First-principles data

Measurements on HfO2 (phase not stated) find an electron affinity of 2.5 eV. We ran BLYP on the (001) surface of monoclinic HfO2 in P21/c (10.3 Å film) and found that its CBM depth below vacuum is 3.1 eV.
We ran DFT (LDA) on a 2D slab of ordered MoS1.5Se0.5 in Pm, monoclinic (N = 2 layers) (remark: doubtful) and found that its CBM depth below vacuum is 3.9 eV.
Experimentally, HgTe (F-43m) has an electron affinity of 5.5 eV. When the (10-10) surface of HgTe in P3221 (13.7 Å film) is calculated with WC, the CBM depth below vacuum is 3.8 eV.
We ran HSE06@PBE on an AlAsIn2P2(11-20) slab in P3m1, trigonal (thickness t = 4.2 Å) and found that its CBM depth below vacuum is 3.3 eV.
We ran WC on an ordered CdS0.5Se0.5(11-20) slab in R3m, rhombohedral (thickness t = 4.3 Å) and found that its CBM depth below vacuum is 4.0 eV.
When a slab model of the (110) surface of CdSe (~9 Å thick, outermost Se replaced by Te) is calculated with DFT-PBE, the CBM depth below vacuum is 4.0 eV.
When a diamond-cubic Ge(001) slab (H-passivated thin film, t = 7.1 Å) is calculated with revPBE+D3(BJ), the CBM depth below vacuum is 3.2 eV.
When a 2D slab of SSe2TeW2 in Cm, monoclinic (N = 2 layers) is calculated with HSE06@PBE (remark: doubtful), the CBM depth below vacuum is 3.0 eV.
Measurements on the (10-10) surface of OZn (P63mc) find an electron affinity of 4.6 eV ((10-10) face). When a wurtzite OZn(10-10) slab (thickness t = 5.6 Å) is calculated with DFT-PBEsol, the CBM depth below vacuum is 4.6 eV.
We ran DFT-PBE on the (11-20) surface of Ga2AlP2Sb in P3m1 (4.1 Å film) and found that its CBM depth below vacuum is 3.7 eV.
When a CdLa2O6Sn(001) slab in P2_1/c, monoclinic (thickness t = 6.0 Å) is calculated with DFT-PBEsol, the CBM depth below vacuum is 3.4 eV.
We ran DFT-PBE on an AlO4ScZn(11-20) slab in R3m, rhombohedral (thickness t = 4.8 Å) and found that its CBM depth below vacuum is 2.4 eV.
When a 2D slab of Bi2GeTe4 in R-3m, rhombohedral (N = 2 layers) is calculated with r2SCAN+rVV10, the CBM depth below vacuum is 4.2 eV.
In experiments on O5Ta2 (phase not stated), the electron affinity is 3.3 eV. When an O5Ta2(010) slab in Pmmn, orthorhombic (thickness t = 19.5 Å) is calculated with DFT-r2SCAN, the CBM depth below vacuum is 4.4 eV.
We ran DFT-PBE on a S3SiZn(010) slab in Cc, monoclinic (thickness t = 11.1 Å) and found that its CBM depth below vacuum is 4.2 eV.
When an ordered Mg0.5Zn0.5O(001) slab in I4_1/amd, tetragonal (thickness t = 8.5 Å) is calculated with DFT (LDA), the CBM depth below vacuum is 3.3 eV.
We ran DFT-PBEsol on a Cd2Pb3Se5(010) slab in C2/m, monoclinic (thickness t = 9.0 Å) and found that its CBM depth below vacuum is 3.8 eV.
When an ordered Hf0.5Zr0.5O2(001) slab in P2_1, monoclinic (thickness t = 10.4 Å) is calculated with HSE06@PBE, the CBM depth below vacuum is 1.3 eV.
Experimentally, O2Si (amorphous) has an electron affinity of 0.9 eV (300 K, approximate). We ran DFT-PBE on an O2Si(010) slab in Pna2_1, orthorhombic (thickness t = 7.1 Å) and found that its CBM depth below vacuum is 4.5 eV.
When a 2D slab of h-GaTe (N = 2 layers) is calculated with PBE+D3(BJ), the CBM depth below vacuum is 4.1 eV.
In the lab, PbSe (Fm-3m) shows an electron affinity of 4.2 eV. We ran PBE0@PBE on a 2D slab of PbSe in Cmcm, orthorhombic (N = 2 layers) and found that its CBM depth below vacuum is 2.9 eV.
Measurements on CuInSe2 (chalcopyrite, I-42d) find an electron affinity of 4.58 eV (300 K). We ran DFT-PBE on the (110) surface of chalcopyrite CuInSe2 in I-42d (6.1 Å film) and found that its CBM depth below vacuum is 4.4 eV.
We ran HSE06@PBE on an AsKMg(11-20) slab in P6_3mc, hexagonal (thickness t = 6.7 Å) and found that its CBM depth below vacuum is 2.8 eV.
When a rhombohedral perovskite GaLaO3(11-20) slab (thickness t = 11.2 Å) is calculated with DFT-PBE, the CBM depth below vacuum is 3.5 eV.